r2SCAN predicts that B2 RhZn has an incompressibility of 196 GPa.
r²SCAN+rVV10 gives InSb3O6 in R-3 an incompressibility of 65 GPa.
r2SCAN predicts that ScNi₄Zn in F-43m, cubic has an incompressibility of 168 GPa.
r²SCAN+rVV10 gives La₂Te₂S in Pnma, orthorhombic an incompressibility of 47 GPa.
r2SCAN predicts that Cs₃Sr₂Br₇ in I4/mmm, tetragonal has an incompressibility of 15 GPa.
r2SCAN predicts that La₃Rh₇As₄ in C2/m, monoclinic has an incompressibility of 140 GPa.
r2SCAN predicts that CaCu4Ga2 in I4/mmm has an incompressibility of 99 GPa.
r2SCAN gives Mo₁₆FeNi₃₁ in Fmm2, orthorhombic an incompressibility of 253 GPa.
r²SCAN+rVV10 predicts that Sc₄NiTe in Pnma, orthorhombic has an incompressibility of 78 GPa.
r2SCAN predicts that TaNb4Ni4P4 in I4/m has an incompressibility of 231 GPa.
As measured, Mo3Al2C (P4132) has a bulk modulus of 221 GPa. PBEsol predicts that Mo3Al2C in P4132 has an incompressibility of 235 GPa.
r²SCAN+rVV10 gives Hg₃Cd₈TcTe₁₂ in P1, triclinic an incompressibility of 43 GPa.
r2SCAN predicts that RbAgZrTe₃ in P2₁/m, monoclinic has an incompressibility of 23 GPa.
r2SCAN gives La2SnAs in R-3m an incompressibility of 57 GPa.
r2SCAN gives Gd₃Al in Pm-3m, cubic an incompressibility of 48 GPa.
r2SCAN gives La8TiIr24Ga15 in Cmm2 an incompressibility of 183 GPa.
r²SCAN+rVV10 predicts that La₇Ir₅ in C2/m, monoclinic has an incompressibility of 44 GPa.
r2SCAN gives HfGa₂ in I4₁/amd, tetragonal an incompressibility of 115 GPa.
r2SCAN gives Hf5Sn3 in P63/mcm an incompressibility of 121 GPa.
r²SCAN+rVV10 gives Li₃TeSe₃Cl in R3m, rhombohedral an incompressibility of 23 GPa.
Measurements on NiS (P63/mmc) find a bulk modulus of 156 GPa (NiAs type, diamond-anvil powder XRD). r2SCAN gives α-nickel monosulfide an incompressibility of 113 GPa.
r2SCAN predicts that LiMgCuAl in F-43m, cubic has an incompressibility of 64 GPa.
r2SCAN predicts that Sr₂PdGe in Amm2, orthorhombic has an incompressibility of 40 GPa.
r²SCAN+D4 gives As₂SeS₂ in P2₁/c, monoclinic an incompressibility of 18 GPa.
r²SCAN+U+rVV10 gives Magnéli phase V₅O₉ in P-1, triclinic an incompressibility of 201 GPa.
r2SCAN gives RbC4N5 in P21/c an incompressibility of 13 GPa.
r²SCAN+rVV10 gives Ca9Sn3O2 in P4/mmm an incompressibility of 50 GPa.
r2SCAN predicts that Ba4Y2O7 in P21/c has an incompressibility of 69 GPa.
r²SCAN+rVV10 predicts that HfSe in P-6m2, hexagonal has an incompressibility of 141 GPa.
r2SCAN predicts that Ga₂SbP in I-42d, tetragonal has an incompressibility of 68 GPa.
r²SCAN+rVV10 gives HgTl₆ in R-3, rhombohedral an incompressibility of 37 GPa.
r2SCAN gives Zr3Ir5Be2 in P4/mbm an incompressibility of 234 GPa.